Simulation summary

| Formula | Symmetry | System | experimental value | Method | Remark | Result |
|---|---|---|---|---|---|---|
| trigonal Se | P3221 | - | volume = 26.10 Å³/atom (diffraction) | PBEsol+D3(BJ) | - | mean atomic volume 22 Å3/atom |
| Pb₃S₂Se | Immm | - | - | optB88-vdW | - | calculated electronic band gap 0.6 eV |
| rock-salt TaC | Fm3̄m | - | bulk modulus = 330 GPa (298 K, isothermal) | r²SCAN+D3(BJ)-ATM | - | bulk modulus K 346 GPa |
| Ga₃AlO₆ | R3 | - | Al0.5Ga1.5O3 (alloy, monoclinic beta, C2/m): band gap = 5.15 eV (film, XPS energy loss onset) | HSE06@PBE | - | calculated electronic band gap 5.1 eV |
| BrF₃ | Cmc2₁ | ε_biax = +1% in the (001) plane | - | GW (G₀W₀@PBE) | - | calculated electronic band gap 5.3 eV |
| PtPb₄ | Ccce | lattice parameters set to PtSn₄ values | - | r²SCAN | - | DOS near E_F (about ±0.2 eV) 0.332 states/eV per atom |
| Li₃Ag₃Sn₂ | R3m | -0.5% uniaxial strain parallel to [11̄00] | - | r²SCAN | - | DOS near E_F (about ±0.2 eV) 0.244 states/eV per atom; ΔE vs. the undeformed cell -0.251 meV atom⁻¹; uniaxial tensile stress (negative in compression) 0.142 GPa |
| MgHgCl₄ | P4̄m2 | under 1 GPa | - | PBEsol+D3(BJ) | doubtful: it relaxed to a cell whose proportions differ from the given one's by over 8% | calculated E_g (direct) 2.327 eV |
| YSc2N3 | C2/m | +1.5% uniaxial strain along [010] | - | DFT-LDA | - | distance from scandium to the furthest atom in its first coordination sphere 2.299 Å; average transverse strain -0.300 % |
| Ru3Rh | P-6m2 | on the lattice of Ru3Co | - | GGA-PBEsol | - | mean nearest-neighbor separation 2.564 Å; mean bond length between the Rh site and its 12 nearest neighbours 2.630 Å |
| Fe3C | Pnma | +1.5% biaxial strain in the (100) plane | unstrained Fe3C (Pnma): volume = 9.66 Å³/atom (60 K, diffraction) | MACE-MPA-0 (machine-learned potential) | - | mean atomic volume 10 Å3/atom |
| Cu₂SbBr | R3̄m | - | - | GGA-PBE | - | DOS near E_F (about ±0.2 eV) 0.347 states/eV per atom; average v_F 6.712 10⁵ m/s |
| Na₂S | Fm3̄m | - | - | PBEsol+D3(BJ) | - | calculated E_g (direct) 2.658 eV |
| Ni2AsBr | P-6m2 | - | - | r²SCAN | - | DOS near E_F (about ±0.2 eV) 0.799 states/eV per atom; average v_F 2.887 10⁵ m/s |
| W₂SSe₃ | P3m1 | +1.5% uniaxial strain parallel to [11̄00] | - | rVV10 | - | mean atomic volume 21 Å3/atom |
| ZnSn₂GeO₄ | Cm | - | - | rev-vdW-DF2 | - | cell parameter a 4.989 Å; b-axis lattice constant 4.518 Å; c-axis lattice parameter 10.98 Å; calculated density 5.999 g/cm³; mean nearest-neighbor separation 2.020 Å; β (conventional cell) 100.5 degrees |